| Compound | Symmetry | Theory | Bulk modulus B0 [GPa] | lab value |
|---|---|---|---|---|
| GeSi₅C₅Sn | P3m1, #156 | GFN1-xTB (tight binding) | 160 | - |
| ordered Ta₀.₅Nb₀.₅N | P-6m2, #187 | PET-OMAD-S (machine-learned potential) | 305 | - |
| Zn2CdSSe2 | P1 | MACE-MPA-0 (machine-learned potential) | 53 | - |
| Ag-Pd compound AgPd₃ | Pm-3m, #221 | PBE | 143 | - |
| indium aluminum gallium oxide In₂AlGaO₆ | R3, #146 | r²SCAN | 189 | - |
| palladium platinum sulfide Pd₃PtS₄ | Fmmm, #69 | PBEsol | 122 | - |
| hexagonal diamond Si | - | PBEsol | 94 | Si (cubic diamond, Fd-3m): bulk modulus 98 GPa (298 K) |
| ordered Ba₀.₂₅Sr₀.₇₅ | Fm-3m, #225 | PBEsol | 12 | - |
| In₂Al₂P₃Sb | Amm2, #38 | PBEsol | 67 | - |
| platinum nickel palladium silicide Pt₄Ni₃PdSi₈ | Pm, #6 | PET-OMat-S (machine-learned potential) | 166 | - |
| BaPd₂PAs | P4/mmm, #123 | PBEsol | 67 | - |
| Co₂CuAuIn₃Al₃ | Pm, #6 | PET-OMat-S (machine-learned potential) | 96 | - |
| magnesium scandium gallium oxide MgScGaO₄ | R3m, #160 | PBEsol | 166 | - |
| cubic CdSe | F-43m, #216 | PBEsol | 53 | CdSe (wurtzite, P63mc): bulk modulus 53 GPa |
| Zr-Ti-Pd-Sn compound ZrTi₃Pd₄Sn₄ | P-43m, #215 | PBEsol | 133 | - |
| indium aluminum gallium nitride In₃Al₂GaN₆ | Cm, #8 | PET-OMAD-S (machine-learned potential) | 155 | - |
| cadmium mercury zinc sulfide CdHgZn₃S₅ | R3m, #160 | Stillinger-Weber (force field) | 84 | - |
| La2YAlO6 | R-3 | PBE | 142 | - |
| ordered Sn₀.₂₅Si₀.₂₅Ge₀.₅ | Cm, #8 | PET-OMAD-S (machine-learned potential) | 56 | - |
| palladium nickel silicide PdNiSi₂ | P2₁/m, #11 | MACE-MPA-0 (machine-learned potential) | 158 | - |
| cesium potassium lead bromide CsKPb₂Br₆ | Amm2, #38 | PET-MAD-S 1.6 (machine-learned potential) | 19 | - |
| Th3Co3SnPb2 | Amm2 | PET-OMat-S (machine-learned potential) | 101 | - |
| Al4NiAg3 | R-3m | SevenNet-0 (machine-learned potential) | 116 | - |
| sodium lithium copper selenide NaLiCu₂Se₂ | P4mm, #99 | PBEsol | 38 | - |